Computed values

Within r2SCAN+rVV10, ordered CdTe₀.₂S₀.₈ in I-4 (remark: no self-trapped carrier was found) is found to have a hole self-trapping energy of 0.00 eV.
Within the study of a defect (r2SCAN, against HSE06's band edges), the point defect Zn_Ga in Ga₄GeSb₂Te in I-42m is found to have a defect's formation energy in mid-gap, under the growth that favours it of 0.41 eV.
wurtzite InP in P6₃mc was studied in HSE06+D3, where its calculated least direct gap equals 1.67 eV, its calculated band gap with spin-orbit coupling equals 1.63 eV, its density equals 4.89 g/cm³ and its energy above competing phases equals 6 meV/atom. In the lab, InP (F-43m) shows a density of 4.78 g/cm³ (single crystal, 298 K). In the lab, InP (P63mc) shows a band gap of 1.42 eV (nanostructure, 300 K, photoluminescence).
Within G₀W₀@r2SCAN (with r2SCAN's spin-orbit coupling added), skippenite (Bi₂TeSe₂) is found to have a calculated least direct gap by G0W0 with spin-orbit coupling of 0.23 eV and a calculated excess of the least direct gap over the band gap by G0W0 with spin-orbit coupling of 0.00 eV.
ThK₂O₃ in C2/c was studied in r2SCAN+rVV10, where its volume equals 18.3 Å³ per atom.
Within RPBE, a (10-14) slab of ZnNdGe in P6₃/mmc (remark: on (10−14), next to Nd and Zn) is found to have an energy of CO2's fragments side by side in RPBE of -1.31 eV.
Within HSEsol, La16Mo7TeO48 in Cm is found to have a calculated band gap with spin-orbit coupling of 4.45 eV, a density of 5.58 g/cm³ and an energy above competing phases of 96 meV/atom.
Within r2SCAN+rVV10, SnK₃Te₃ in P2₁/c is found to have an energy of formation of -0.99 eV per atom.
Within r2SCAN, Al2CS in I-42d is found to have a volume of 15.2 Å³ per atom.
Within r2SCAN, a (01-11) slab of W₂Ti in P-3m1 (remark: on (01−11), with the saddle 0.47 eV below the gas) is found to have a barrier to splitting gaseous H2O in r2SCAN of 0.00 eV.
Ga₃Sr₆O in Cmc2₁ was studied in r2SCAN (remark: with most of the surface rearranged), where its elongation of the equilibrium shape equals 1.17, its flatness of the equilibrium shape equals 1.01, its mean surface energy of the equilibrium shape equals 0.478 J/m², its formation energy of a 5 nm particle equals -0.662 eV per atom and its sphericity of the equilibrium shape equals 0.96.
Within r2SCAN+rVV10, C5H9ON in P21/c is found to have a shear modulus of 7 GPa and a Young's modulus of 19 GPa.
Within r2SCANh, Rh₈Ag₇LiS₁₆ in Cm is found to have a calculated band gap of 1.58 eV.
Within r2SCAN, ordered ZnGe₀.₅Si₀.₅P₂ in I-4 is found to have an energy of formation of -0.34 eV per atom.
A (111) slab of L21 SnTiNi₂ (treated as non-magnetic) was studied in r2SCAN, where its surface energy equals 1.79 J/m².
Within r2SCAN, a (331) slab of ordered Mg₀.₁₂₅Zn₀.₈₇₅Se in F-43m is found to have a surface energy of 0.58 J/m².
Within r2SCAN, Al₆RhFe₅ in P2/m is found to have a net moment of 0.56 μB per atom.
Within r2SCAN+rVV10, the (103) surface of ErMn2Ge2 in I4/mmm is found to have a work function of 4.05 eV.
Within a search for surface states (r2SCAN), CdCu₂SiTeSe₃ in Cm is found to have a calculated reach of empty surface states into the gap of 0.00 eV, a calculated reach of filled surface states into the gap of 0.00 eV and a calculated part of the gap that surface states fill of 0.00 eV.
A (111) slab of ErTl₂Cl₅ in Pnma was studied in r2SCAN+rVV10 (remark: perhaps lowered by a distortion), where its surface energy equals 0.34 J/m².
Within r2SCAN, the (10-17) surface of Sc2MgO in R-3m is found to have a surface energy of 1.20 J/m².
A-Nd₂O₃ (U: 5, valence: 3) was studied in r2SCAN+U, with Nd³⁺ and U = 5 eV, where its position of the highest filled 4f level by r2SCAN+U equals -2.1 eV and its position of the lowest empty 4f level by r2SCAN+U equals 4.8 eV.
Within r2SCAN+rVV10, ThSc2Co in Pnma is found to have a density of 7.11 g/cm³, an energy above competing phases of 14 meV/atom, a cohesive energy of 5.07 eV/atom and a states at Fermi level of 1.06 per eV per atom.
MnNi12Sb3 in P4/mmm was studied in r2SCAN (remark: the magnetic order is undecided), where its net moment equals 0.41 μB per atom.